Simulation summary

cadmium manganese chloride CdMnCl4, atomically thin sheet, under an in-plane biaxial strain of +2.4%; HSE06 hybrid DFT; calculated bandgap 4.60 eV
ordered Hf0.75Zr0.25O2 [No. 12]; LAK; mean atomic volume 12.8 Å³ per atom
Cu2GaAlO4 [P-3m1]; AM05; effective mass of electrons 0.51 m₀
yttrium silver oxide YAgO2 [No. 194], +2.4% isotropic strain within the (0001) plane; PET-OMAD-S+D3(BJ) (machine-learned potential); strain-induced change in total energy 10.66 meV/atom; mean in-plane normal stress in the tension-positive convention 4.308 GPa
Ga2O3 [R3m]; DFT (PBE); volumetric mass density 5.833 g/cm3; mean nearest-neighbour (NN) spacing 1.971 angstrom; unit cell dimension a 3.190 angstrom; c 18.16 angstrom; Ga-site bond distance averaged over the first neighbor shell 2.013 angstrom [measured: Ga2O3 (corundum, R-3c): density = 6.44 g/cm³ (calculated from unit cell)]
Sn5Bi intermetallic [No. 166]; PET-OMat-S (machine-learned potential); elastic stiffness constant C44 19.74 GPa
hafnium niobium oxide HfNbO4 [No. 109]; r2SCAN meta-GGA; density of states within about 0.4 eV of the Fermi energy 0.510 states/eV per atom
AsFe2Li2P [No. 99], -1.5% strain applied along the [001] axis; DFT-LDA; density of states within about 0.2 eV of the Fermi energy 0.558 states/eV per atom
HfSnO4 [R-3m]; DFT (PBEsol); effective mass of electrons 0.36 m₀
tungsten vanadium sulfide WVS4 [No. 187], lattice parameters set to WMoS4 values; PBE+D3(BJ); density of states within about 0.2 eV of the Fermi energy 0.289 states/eV per atom; spin polarisation of the electronic states near the Fermi level -36.26 %; maximum site-projected spin moment 0.721 μ_B
wurtzite cadmium(II) telluride; DFT (PBEsol); effective mass of electrons 0.06 m₀ [measured: CdTe (F-43m): electron mass = 0.11 m_e (298 K)]
TiAlAs [Fdd2], +2.4% biaxial strain in the (001) plane; PET-MAD-S 1.6 (machine-learned potential); strain-induced change in total energy 15.53 meV/atom; mean in-plane normal stress in the tension-positive convention 6.251 GPa
CaCN2 [R-3m], +1.2% uniaxial strain along [11-20]; HSE06@PBE; calculated E_g^dir 5.449 eV
Al3AsPSb [No. 44]; DFT (PBEsol); lowest optical phonon frequency at Γ (imaginary shown as negative) 69.12 1/cm
silicon dioxide [No. 179], +1.5% strain applied along the [0001] axis; DFT (PBEsol); calculated E_g^dir 5.880 eV [measured: unstrained SiO2 (P42/mnm): optical gap = 8.75 eV (single crystal, 290 K, optical absorption threshold)]
GeSSeSn [No. 26]; MACE-MPA-0 (machine-learned potential) (remark: doubtful: it relaxed to a cell whose proportions differ from the given one's by over 8%); formation energy per atom -0.35 eV per atom
Sn2PbSi [P3m1]; DFT-LDA; density of states within about 0.2 eV of the Fermi energy 0.217 states/eV per atom; Fermi-surface average of v_F 4.326 10⁵ m/s
yttrium gallium aluminum nitride YGa2Al3N6 [No. 156], +2% isotropic strain within the (11-20) plane; GLLB-SC (remark: doubtful); directional harmonic mean hole mass ⟨1/m_h*⟩⁻¹ 0.638 m₀
ordered PbGe0.5Sn0.5 [No. 156], under 4 GPa pressure; WC (remark: doubtful); DOS at E_F 0.234 states/eV per atom; Fermi-surface average of v_F 4.863 10⁵ m/s
Li2TaNbO6 [Amm2], at 10 GPa; PBE0@PBE; calculated bandgap 6.01 eV
CNTi2 [No. 59], +1.6% strain applied along the [100] axis; MACE-MPA-0 (machine-learned potential); strain-induced change in total energy 3.804 meV/atom; uniaxial stress σ (positive in tension) 7.710 GPa
Co2GePt2Si3 [No. 6]; SevenNet-0 (machine-learned potential) (remark: without LO-TO splitting); highest optical phonon frequency at Γ 330 1/cm
manganese nickel gold antimonide Mn2NiAuSb2 [No. 160]; revPBE; total magnetic moment per atom 1.50 μB/atom
GeHfO6Sr2 [No. 225]; DFT (PBEsol); effective mass of electrons 0.38 m₀
Ge3Si2Sn [No. 156], -2% strain applied along the [0001] axis; DFT (PBEsol); unit cell dimension a 4.071 angstrom; c 9.770 angstrom; volumetric mass density 4.651 g/cm3; mean nearest-neighbour (NN) spacing 2.419 angstrom; shortest bond length from Sn to its first coordination sphere 2.547 angstrom; maximum first-shell Sn–neighbour separation r_max 2.607 angstrom
chromium nickel selenide CrNiSe2 [No. 164]; r2SCAN meta-GGA; mean atomic volume 17.0 Å³ per atom
tin mercury sulfide SnHgS2 [No. 166]; DFT (PBEsol); mean atomic volume 21.8 Å³ per atom
ordered PbS0.75Se0.25 [No. 166], -3% isotropic strain within the (0001) plane; DFT (PBE); calculated bandgap 0.00 eV
ordered Si0.5Sn0.5 [No. 225]; DFT (PBE); density of states within about 0.2 eV of the Fermi energy 0.546 states/eV per atom; Fermi-surface average of v_F 12.64 10⁵ m/s
HfSe8Si2Zr [No. 119]; DFT (PBE) (remark: doubtful); effective mass of electrons 0.19 m₀
iridium cobalt silicide IrCo3Si4 [No. 146]; DFT (PBE) (remark: doubtful); elastic stiffness constant C44 95.64 GPa; isotropic Poisson ratio (VRH) 0.311; v_L (polycrystal) 6.433 km/s; aggregate shear-wave velocity V_S 3.368 km/s; Debye temperature Θ_D from the average sound velocity 495.0 K
wurtzite AlN [P63mc], +2% uniaxial strain along [0001]; PBE+D2 (remark: without LO-TO splitting); highest optical phonon frequency at Γ 703 1/cm [measured: AlN (F-43m): highest zone-centre phonon = 646 cm⁻¹ (film, infrared spectroscopic ellipsometry)]